Computed values

* SO3 in Pna21: r2SCAN+rVV10 magnetic moment 0.0 μB/atom
* KMoO2(AsO4) in C2/c, no. 15: r2SCAN+rVV10 volume 15 Å³/atom [experiment: KMoO2(AsO4) (Pnma): volume 13.70 Å³/atom (293 K, diffraction)]
* BaCa2BN3 in P4/mmm, no. 123: r2SCAN meta-GGA formation energy -1.0 eV/atom
* MnCrO4 in I4_1/a, no. 88: r2SCANh largest atomic moment 2.58 μB, magnetisation 1.05 T, lead of parallel spins over the best other order 5 meV per magnetic atom [experiment: Mn0.5Cr0.5O2 (alloy, orthorhombically distorted rutile, CaCl2 type, Pnnm): saturation moment per atom 0.107 μB]
* Ta2NiB2 in P4/mbm, no. 127, compare: mixture: BEEF-vdW formation energy in BEEF-vdW -0.643 eV per atom, spread of the formation energy over BEEF-vdW's ensemble 0.095 eV per atom, spread of the energy above the mixture of its competing phases 11 meV per atom, share of the ensemble in which it lies below the mixture of its competing phases 0.0 %
* RbPb2Br5 in I4/mcm, no. 140: HSE06 hybrid DFT calculated least direct gap 3.96 eV [experiment: optical gap 3.42 eV (polarized optical absorption edge)]
* Mg5Ni2O6(OH)2 in I4/mmm: r2SCAN+U+rVV10 magnetic moment 0.0 μB/atom
* ThIrGa in P-62m, no. 189: r2SCAN meta-GGA shear modulus 49 GPa, Young's modulus 131 GPa
* LiGdS2 in R-3m, no. 166: r2SCAN meta-GGA volume 21 Å³/atom
* brannerite-type CdV2O6: r2SCAN+rVV10 bulk modulus 108 GPa
* CdPd3O4 in Pm-3n, no. 223: r2SCAN meta-GGA volume 12 Å³/atom [experiment: volume 11.83 Å³/atom (diffraction)]
* RbKCrBr4 in P2_1, no. 4: r2SCAN+rVV10 density 3.60 g/cm³, cohesive energy 3.18 eV/atom
* Sr2FeRuO6 in C2/m, no. 12: r2SCAN meta-GGA density 5.77 g/cm³, energy above competing phases 47 meV/atom, cohesive energy 5.33 eV/atom
* NaCuMn2O6 in Cmcm, no. 63: r2SCAN+rVV10 shear modulus 42 GPa, Young's modulus 107 GPa
* CsRuO3 in P6_3/mmc, no. 194: r2SCAN meta-GGA magnetic moment 0.6 μB/atom
* CsMnCl3 in P63/mmc, double counting: following, kelvin: 600: PBEsol+DMFT at 600 K mean lasting moment of the Mn atoms by DMFT 4.8 μB